## rocksalt SrO
RPA@r2SCAN results
formation energy: -3.03 eV per atom
measured: formation enthalpy -592 kJ/mol (298 K, Kubaschewski thermochemical tables)

## LiMgYAg (space group Pmm2), (2+2) SL
HSE06 hybrid DFT results
remark: doubtful: it relaxed to a cell whose proportions differ from the given one's by over 8%
formation energy: -0.12 eV per atom

## Hf₄MnFe₃ (space group P4/mmm)
BEEF-vdW results
remark: doubtful: it includes the strain energy of another functional's geometry
formation energy: -0.28 eV per atom

## V₂Ru₄ZnSi (space group P4/mmm), (1+1) SL
DFT (PBEsol) results
formation energy: -0.47 eV per atom

## rutile VO₂ (space group P4₂/mnm)
HSE06 hybrid DFT results
remark: doubtful: it includes the strain energy of another functional's geometry
formation energy: -2.52 eV per atom
measured: formation enthalpy -713 kJ/mol (tetragonal)

## CrFeGe₂ (space group Fm-3m)
RPA@PBEsol results
remark: doubtful: it includes the strain energy of another functional's geometry
formation energy: 0.18 eV per atom

## D03 Fe3Ga (space group Fm-3m)
DFT (PBEsol) results
formation energy: -0.12 eV per atom

## NbIrCo₂ (space group Ama2)
DFT (PBEsol) results
formation energy: -0.34 eV per atom